First-principles data

compound; symmetry; case; measured; theory; remark; result
Ca₃GaO; Pm-3m, #221; +1.6% equibiaxial strain in (001), other strain components zero; -; DFT (r2SCAN); -; "density of states within about 0.2 eV of the Fermi level 0.646 states/eV per atom; energy relative to the unstrained cell 4.242 meV/atom; mean in-plane stress, positive in tension 1.892 GPa"
InGa₃BSb₅; R3m, #160; -; -; DFT (r2SCAN); -; density of states within about 0.2 eV of the Fermi level 0.044 states/eV per atom
FeCu₂Ga₄; I4/mmm, #139; (100) plane strained biaxially by -1%; -; DFT (PBEsol); -; "density of states within about 0.2 eV of the Fermi level 0.470 states/eV per atom; energy relative to the unstrained cell 2.266 meV/atom; mean in-plane stress, positive in tension -2.651 GPa"
CuAl2-type Ta₂Ni; -; (100) plane strained biaxially by +1%; -; hybrid DFT (HSE06); -; "density of states within about 0.2 eV of the Fermi level 0.704 states/eV per atom; energy relative to the unstrained cell 3.331 meV/atom; mean in-plane stress, positive in tension 3.381 GPa"
ordered TaSi₀.₇₅Ge₀.₂₅; C2/m, #12; -; -; DFT (PBEsol); -; "density of states within about 0.2 eV of the Fermi level 0.391 states/eV per atom; shear modulus (Hill average) 68.37 GPa; Young's modulus (Hill average) 181.8 GPa; Poisson's ratio (Hill average) 0.330; longitudinal speed of sound in a polycrystal 4.822 km/s; transverse speed of sound in a polycrystal 2.430 km/s"
3R-tantalum diselenide; -; at 6 gigapascals; -; vdW-DF-cx; -; "density of states within about 0.2 eV of the Fermi level 0.775 states/eV per atom; mean Fermi velocity 2.927 10⁵ m/s"
AlB; R3m, #160; -; -; hybrid DFT (HSE06); -; "density of states within about 0.2 eV of the Fermi level 0.168 states/eV per atom; mean Fermi velocity 13.18 10⁵ m/s"
AlNb₂W₃; P4/mmm, #123; -; -; DFT (r2SCAN); -; density of states within about 0.2 eV of the Fermi level 0.682 states/eV per atom
LaYIr₄; F-43m, #216; -; -; PBEsol+SOC; doubtful: the average over energy may be far from the value at the Fermi level itself, and can even change the other way; density of states within about 0.2 eV of the Fermi level 0.697 states/eV per atom
V2Ir3In; P4/mmm; -; -; vdW-DF2; -; density of states within about 0.2 eV of the Fermi level 1.153 states/eV per atom
CaAgZnAl₂; Imm2, #44; same cell size and shape as SrAgZnAl₂; -; DFT (PBEsol); -; "density of states within about 0.2 eV of the Fermi level 0.452 states/eV per atom; Drude plasma energy (mean over directions) 6.138 eV; resistivity times mean free path, ρλ (mean over directions) 11.11 10⁻¹⁶ Ω m²"
hexagonal Fe₃Sn; -; +1% [1-100] uniaxial strain; unstrained Fe3Sn (P63/mmc): ordered moment = 2.2 μB (for Fe, saturation magnetisation); DFT (r2SCAN); -; "density of states within about 0.2 eV of the Fermi level 0.537 states/eV per atom; spin polarisation near the Fermi level -32.58 %; largest spin moment on one atom 2.801 μB"
NbBrCl; P3m1, #156; same cell size and shape as VBrCl; -; DFT (LDA); doubtful: a missing or small moment may come from starting with too little spin, or none; "density of states within about 0.2 eV of the Fermi level 0.777 states/eV per atom; mean Fermi velocity 4.126 10⁵ m/s"
NbMo₂Se₂Te₄; P3m1, #156; (0001) plane strained biaxially by -1.5%; -; optB88-vdW; -; density of states within about 0.2 eV of the Fermi level 0.477 states/eV per atom
MgPt2Ni; Cmmm; +4.5% shear strain between [010] and [100]; -; r2SCAN+rVV10; -; "density of states within about 0.2 eV of the Fermi level 0.622 states/eV per atom; mean Fermi velocity 4.633 10⁵ m/s; spin polarisation near the Fermi level -44.85 %; largest spin moment on one atom 0.844 μB; energy relative to the unstrained cell 10.10 meV/atom; shear stress 5.103 GPa"
Ti₄Si₃Pt; Cmmm, #65; -; -; vdW-DF3-opt1; -; density of states within about 0.2 eV of the Fermi level 0.649 states/eV per atom
C5Sn3; R3m; -; -; DFT (r2SCAN); -; density of states within about 0.2 eV of the Fermi level 0.133 states/eV per atom
BiSbTe; C2/m; at 1 GPa; -; r2SCAN+D4; -; density of states within about 0.2 eV of the Fermi level 0.133 states/eV per atom
AgSn; P4/nmm, #129; -; -; AM05; -; density of states within about 0.2 eV of the Fermi level 0.423 states/eV per atom
Sc₃ZrCu₂; P4/mmm, #123; (001) plane strained biaxially by +1.2%; -; DFT (PBEsol); -; "density of states within about 0.2 eV of the Fermi level 0.887 states/eV per atom; energy relative to the unstrained cell 2.396 meV/atom; mean in-plane stress, positive in tension 1.698 GPa"
Y₂ZrAg₃; P-3m1, #164; -; -; hybrid DFT (HSE06); -; density of states within about 0.2 eV of the Fermi level 0.834 states/eV per atom
NbVRuC; P-6m2, #187; -; -; DFT (r2SCAN); -; density of states within about 0.2 eV of the Fermi level 0.677 states/eV per atom
Rh₅Zn; P4/mmm, #123; +2.4% equibiaxial strain in (001), other strain components zero; -; DFT (PBEsol); -; "density of states within about 0.2 eV of the Fermi level 1.343 states/eV per atom; energy relative to the unstrained cell 26.57 meV/atom; mean in-plane stress, positive in tension 12.14 GPa"
gold; Fm-3m, #225; uniaxial [001] strain of +3%, laterally clamped; unstrained Au (Fm-3m): plasma energy = 9.01 eV (unscreened Drude value), plasma energy = 8.6 eV (Drude fit to optical data), plasma energy = 9.1 eV (Drude model parameter); OFR2; -; "density of states within about 0.2 eV of the Fermi level 0.287 states/eV per atom; mean Fermi velocity 13.48 10⁵ m/s; Drude plasma energy (mean over directions) 8.857 eV; Drude plasma energy (in the basal plane) 8.853 eV; Drude plasma energy (along c) 8.864 eV; resistivity times mean free path, ρλ (mean over directions) 8.557 10⁻¹⁶ Ω m²"
V₂Al; Cmcm, #63; (010) plane strained biaxially by +1%; -; HISS; -; "density of states within about 0.2 eV of the Fermi level 0.507 states/eV per atom; energy relative to the unstrained cell 1.793 meV/atom; mean in-plane stress, positive in tension 2.223 GPa"
Zr₃RhNi₂; P4/mmm, #123; -; -; hybrid DFT (HSE06); doubtful: this method may have relaxed the cell to another structure than the given one; density of states within about 0.2 eV of the Fermi level 0.687 states/eV per atom
ordered ScSe₀.₅S₀.₅; P6₃/mmc, #194; -; -; optB88-vdW; -; "density of states within about 0.2 eV of the Fermi level 0.401 states/eV per atom; energy relative to the R3m structure -39.95 meV/atom"
BaZnGe; P63/mmc; +2.4% biaxial strain in the (0001) plane; -; DFT (LDA); -; "density of states within about 0.2 eV of the Fermi level 0.213 states/eV per atom; energy relative to the unstrained cell 8.212 meV/atom; mean in-plane stress, positive in tension 2.186 GPa"
HfCuGe; P-6m2; on the lattice of HfCuSn; -; r2SCAN+rVV10+SOC; -; density of states within about 0.2 eV of the Fermi level 0.410 states/eV per atom
CdSn₃O₄; Amm2, #38; -; -; DFT (LDA); -; density of states within about 0.2 eV of the Fermi level 0.085 states/eV per atom
YRu; P6₃/mmc, #194; -; -; DFT (r2SCAN); -; "density of states within about 0.2 eV of the Fermi level 0.399 states/eV per atom; mean Fermi velocity 6.861 10⁵ m/s; Drude plasma energy (mean over directions) 5.361 eV; Drude plasma energy (in the basal plane) 2.658 eV; Drude plasma energy (along c) 8.490 eV; resistivity times mean free path, ρλ (mean over directions) 14.92 10⁻¹⁶ Ω m²"
Cd2ScPd2; C2/m; -; -; hybrid DFT (HSE06); -; density of states within about 0.2 eV of the Fermi level 0.349 states/eV per atom